Cs4BiNbCl12 (P-3m1) was studied in MACE-MPA-0 (machine-learned potential), where its C11 equals 11.65 GPa, its C12 equals 3.21 GPa, its C13 equals 2.83 GPa, its C33 equals 6.60 GPa and its C44 equals -0.36 GPa.

Within GGA-PBEsol, YNi2B2C (I4/mmm) is found to have a formation energy from the elements of -0.6 eV per atom.

Ca3LaGe8 (P-4m2) was studied in r2SCAN meta-GGA, where its electronic DOS in a window of about ±0.4 eV centered on the Fermi energy equals 0.288 states/eV per atom.

Fe2Co5Pd3 (P3m1) was studied in GGA-PBEsol, where its formation energy from the elements equals 0.1 eV per atom.

ordered Zr0.5Ti0.5C (Pmmn) was studied in GGA-PBEsol, where its electronic DOS in a window of about ±0.2 eV centered on the Fermi energy equals 0.151 states/eV per atom.

Within GGA-PBE, LaH2Cl (P6/mmm) is found to have a computed band-gap energy of 1.8 eV.

V4CoSb2 (I4/mcm) was studied in GGA-PBE, where its largest single-site spin moment (m_max) equals 0.020 μ_B.

ScIn4AlN6 (Cm) (+2% uniaxial strain along [100], other dimensions held) was studied in GGA-PBE, where its computed band-gap energy equals 0.6 eV.

Within GGA-PBE, Co4Ni3Al7 (P3m1) is found to have a cell volume per atom of 13 A^3/atom.

Within PET-MAD-S 1.6+D3(BJ) (machine-learned potential), GaTe (P63mc) is found to have a formation energy from the elements of -0.4 eV per atom. Measurements on GaTe (C2/m) find a formation enthalpy of -78.8 kJ/mol (298 K, calorimetry).

Within GGA-PBEsol, rutile (TiO2) (at 7.5 GPa) is found to have a mass per unit volume of 4.405 g/cc, a mean distance to the closest neighbouring atom of 1.931 Å and a d_min(Ti–any atom) of 1.931 Å. In the lab, TiO2 (rutile, P42/mnm) at ambient pressure shows a density of 4260 kg/m³ (298 K).

ordered In0.5Ga0.25Al0.25N (P3m1) (+1.2% uniaxial strain along [0001]) was studied in PBE0@PBE, where its computed direct band gap equals 2.002 eV.

Within GGA-PBE, Cd2Bi2O7 (Fd-3m) is found to have a cell volume per atom of 14 A^3/atom.

Within GGA-PBEsol, GeZrO3 (Pm-3m) (on the lattice of SnZrO3) is found to have a B0 of 150 GPa.

ordered In0.4Al0.6Sb0.4As0.6 (R3m) was studied in r2SCAN meta-GGA, where its formation energy from the elements equals -0.4 eV per atom.

HfSnO4 (I41/a) (at 8 GPa) was studied in HSE06@PBE, where its computed band-gap energy equals 5.1 eV.

Within PBEsol+SOC, hexagonal close-packed La (+1.6% biaxial strain in the (0001) plane) is found to have an electronic DOS in a window of about ±0.2 eV centered on the Fermi energy of 2.027 states/eV per atom and a mean carrier speed at the Fermi energy of 3.222 10⁵ m/s.

CoPd (P-6m2) (-0.75% uniaxial strain along [0001]) was studied in r2SCAN meta-GGA, where its cell volume per atom equals 13 A^3/atom.

Within PET-OMat-S (machine-learned potential), B2 AuMg (+3.6% uniaxial strain along [001]) is found to have a cell volume per atom of 18 A^3/atom. Measurements on unstrained AuMg (Pm-3m) find a volume of 17.48 Å³/atom (diffraction).

Ti2CoNiSi2 (Amm2) was studied in GGA-PBEsol, where its maximum distance from Co to its first-shell neighbors equals 2.904 Å.

Within SevenNet-l3i5 (machine-learned potential), La6ZnSiC2 (P4/mmm) is found to have a formation energy from the elements of -0.3 eV per atom.

Within MS2, GeCoSi (F-43m) is found to have a cell volume per atom of 13 A^3/atom.

Within WC, Cu3Si4O12 (Im-3) (remark: doubtful: it includes the strain energy of another functional's geometry) is found to have a formation energy from the elements of -1.8 eV per atom.

ordered Mg0.25Cd0.25Zn0.5Se (Amm2) was studied in GGA-PBEsol, where its cell volume per atom equals 26 A^3/atom.

A two-dimensional (2D) nanosheet of Sc2SeTe2 was studied in GGA-PBE, where its mean distance to the closest neighbouring atom equals 2.845 Å, its vertical distance between the top and bottom atoms equals 6.686 Å, its a equals 4.018 Å and its mean bond length between the Sc site and its 6 nearest neighbours equals 2.859 Å.

Within r2SCAN meta-GGA, wurtzite BeTe (P63mc) is found to have an isotropic shear modulus μ (Hill approximation) of 42.07 GPa, an E_Hill of 102.2 GPa, a C11 of 120.4 GPa, a C12 of 34.89 GPa and a C13 of 21.35 GPa.

Ru2P (P-62m) was studied in SevenNet-l3i5 (machine-learned potential), where its formation energy from the elements equals -0.4 eV per atom.

Within GGA-PBE, CdSn4SeTe4 (Fmm2) (on the lattice of PbSn4SeTe4) is found to have a mean distance to the closest neighbouring atom of 3.019 Å and a mean bond length between the Cd site and its 6 nearest neighbours of 3.204 Å.

AlBP2 (P3m1) was studied in PBE+D3(BJ), where its electronic DOS in a window of about ±0.4 eV centered on the Fermi energy equals 0.308 states/eV per atom.

ordered W0.5Mo0.5O3 (P4cc) (-1.5% biaxial strain in the (001) plane) was studied in r2SCAN meta-GGA, where its mh* (harmonic average over directions) equals 1.199 m_0, its strain energy equals 4.155 meV atom⁻¹ and its average of the two in-plane principal stresses (tension taken as positive) equals -3.064 GPa.

Within GGA-PBEsol, a two-dimensional (2D) nanosheet of ordered HfS0.5Se1.5 is found to have a computed direct band gap of 0.554 eV.

YSc4AlN6 (P4mm) (+2% biaxial strain in the (001) plane) was studied in MACE-MPA-0 (machine-learned potential), where its strain energy equals 9.487 meV atom⁻¹ and its average of the two in-plane principal stresses (tension taken as positive) equals 6.296 GPa.